When osmium tetraphosphide [C222_1, No. 20] is calculated with DFT-LDA, the average volume per atom is 15.3 Å3/atom.
When Nb2MgO5 [Cmcm, No. 63] is calculated with N12, the average volume per atom is 12.2 Å3/atom.
We ran r2SCAN meta-GGA on In2SrI4 [C2/m, No. 12] (at 1 gigapascals) and found that its average volume per atom is 40.9 Å3/atom.
When MgRbSbI6 [P312, No. 149] is calculated with PET-OMAD-S (machine-learned potential), the average volume per atom is 45.1 Å3/atom.
We ran HSE06 hybrid DFT on antiperovskite Mg3NAs [Pm-3m] (at 5 GPa) and found that its average volume per atom is 14.1 Å3/atom.
Experimentally, PdSi (Pnma) has a volume of 14.65 Å³/atom (diffraction). When orthorhombic palladium monosilicide is calculated with HSE06 hybrid DFT, the average volume per atom is 14.6 Å3/atom.
When Ca2C [Fm-3m, No. 225] is calculated with PBEsol+SOC, the average volume per atom is 19.9 Å3/atom.
We ran WC on half-Heusler RuZrTe and found that its average volume per atom is 20.8 Å3/atom.
We ran GGA-PBEsol on NiPtIrTa [Pmmm, No. 47] and found that its average volume per atom is 14.1 Å3/atom.
We ran BEEF-vdW on VMoGe4 [C2/m] and found that its average volume per atom is 15.2 Å3/atom.
Measurements on unstrained GeO2 (P3121) find a volume of 13.54 Å³/atom (298 K, diffraction). When α-quartz germania [P3_121, No. 152] ((0001)-plane biaxial strain: +3%) is calculated with GGA-PBEsol, the average volume per atom is 14.3 Å3/atom.
We ran GGA-PBEsol on Al4Ir6VTa [I4/mmm, No. 139] (+1.2% [001] uniaxial strain) and found that its average volume per atom is 13.8 Å3/atom.
We ran SevenNet-l3i5 (machine-learned potential) on BaLaSn2O6 [Fm-3m] and found that its average volume per atom is 14.8 Å3/atom.
In experiments on unstrained SnO2 (P42/mnm), the volume is 11.92 Å³/atom (diffraction). When rutile stannic oxide [P4_2/mnm, No. 136] ((100)-plane biaxial strain: +1.5%) is calculated with PBEsol+D3(BJ)-ATM+SOC, the average volume per atom is 12.1 Å3/atom.
When InScSb2S6 [R3m, No. 160] ((0001)-plane biaxial strain: -1.5%) is calculated with r²SCAN+rVV10, the average volume per atom is 22.7 Å3/atom.
We ran r²SCAN+SOC on Mo2HfSi2C5 [R3m, No. 160] and found that its average volume per atom is 12.4 Å3/atom.
When InGa3As4 [Pmm2] (+0.5% biaxial strain in the (010) plane) is calculated with HSE06 hybrid DFT, the average volume per atom is 24.4 Å3/atom.
When La2C [P4/mmm, No. 123] is calculated with DFT-LDA, the average volume per atom is 25.0 Å3/atom.
We ran rSCAN on MgCd2STe2 [I-4m2, No. 119] and found that its average volume per atom is 31.2 Å3/atom.
We ran GGA-PBEsol on SnIn2I4 [C2/m, No. 12] (at 2 gigapascals) and found that its average volume per atom is 33.8 Å3/atom.
When Ga2AlB2N5 [Imm2] is calculated with optB88-vdW, the average volume per atom is 9.0 Å3/atom.
We ran r²SCAN+rVV10 on W2PtNi [Pmm2] and found that its average volume per atom is 14.2 Å3/atom.
We ran MACE-MPA-0 (machine-learned potential) on InB4NAs4 [R3m, No. 160] ((10-10)-plane biaxial strain: +1.2%) and found that its average volume per atom is 14.7 Å3/atom.
When Al2GaAs2Sb [I-4m2, No. 119] is calculated with PET-MAD-S 1.6 (machine-learned potential), the average volume per atom is 25.0 Å3/atom.